First-principles data

1. Cs2BaMgI2Br4 [I4/mmm]: r2SCAN harmonic average of the effective mass of holes over crystal directions 1.449 m_e
2. NiSn [#59]: r2SCAN (remark: without LO-TO splitting) maximum zone-center phonon frequency (no LO-TO splitting) 235 cm-1
3. BaCaSn [#129]: r2SCAN unit-cell edge length a 5.271 angstrom, unit cell dimension c 8.419 angstrom, D_calc 4.204 g/cm³, nearest-neighbor distance averaged over all atoms 3.340 angstrom
4. Mg5TiSn2 [#21], with the lattice vectors of Mg5TiAl2: r2SCAN minimum optical phonon frequency ω_min at the Γ point (imaginary modes negative) 84.30 cm-1
5. NbNi3 [#221]: r2SCAN V/N 12 Å³ per atom; vs expt.: NbNi3 (Pmmn): volume 12.44 Å³/atom (diffraction)
6. PdAlSn [#216]: r2SCAN+D3(BJ)-ATM enthalpy of formation -0.5 eV per atom
7. Sr2Mg2Ag4Al3In [#8]: r2SCAN average DOS within approximately ±0.4 eV of the Fermi level 0.372 states/eV per atom, highest phonon frequency at q = 0 for the cell used in the calculation 280.0 cm-1, ΔE_mix vs. P-3m1 SrMgAg2In2 and P-3m1 SrMgAg2Al2 2.830 meV/atom
8. TaNbP2 [#25], +1.5% equibiaxial strain in (010): PBEsol V/N 16 Å³ per atom
9. orthorhombic zirconium molybdate, +2% [010] uniaxial strain: HSE06+BSE EB of the lowest-lying direct exciton 1.365 eV, E_opt (first bright exciton) 3.676 eV, refractive index at 589 nm including excitonic effects 2.053
10. Sr2SbSnBi [#11]: rMS-RPBEl (remark: doubtful: it includes the strain energy of another functional's geometry) enthalpy of formation -0.6 eV per atom
11. Ta4GaInC2 [#187], with the lattice vectors of Ta4GaAlC2: r2SCAN average DOS within approximately ±0.2 eV of the Fermi level 0.359 states/eV per atom
12. CuAuAl2S4 [#82]: PBEsol+U conduction-band effective mass 0.19 m_e
13. SrMgZnAl2 [#119], with the lattice vectors of SrMgZnGa2: r2SCAN average DOS within approximately ±0.2 eV of the Fermi level 0.393 states/eV per atom, Drude ħω_p (rms average over x, y and z) 5.484 eV, basal-plane Drude plasma energy ħω_p 5.072 eV, unscreened plasma frequency along c 6.226 eV, direction-averaged ρλ 13.87 10⁻¹⁶ Ω m², (ρλ)_ab 15.67 10⁻¹⁶ Ω m²
14. CsGaS2-mC16: r2SCAN minimum optical phonon frequency ω_min at the Γ point (imaginary modes negative) 33.56 cm-1, direction-averaged optical dielectric constant 3.528, static refractive index n(0) averaged over directions 1.878
15. Zn2AlIn3O8 [R-3m]: r2SCAN+D4 enthalpy of formation -2.0 eV per atom
16. VWNbRu [#216]: LDA average DOS within approximately ±0.2 eV of the Fermi level 0.681 states/eV per atom, Hill-averaged shear modulus GH 119.7 GPa, Hill Young's modulus EH 313.5 GPa, c11 482.2 GPa, c12 171.1 GPa, c44 100.3 GPa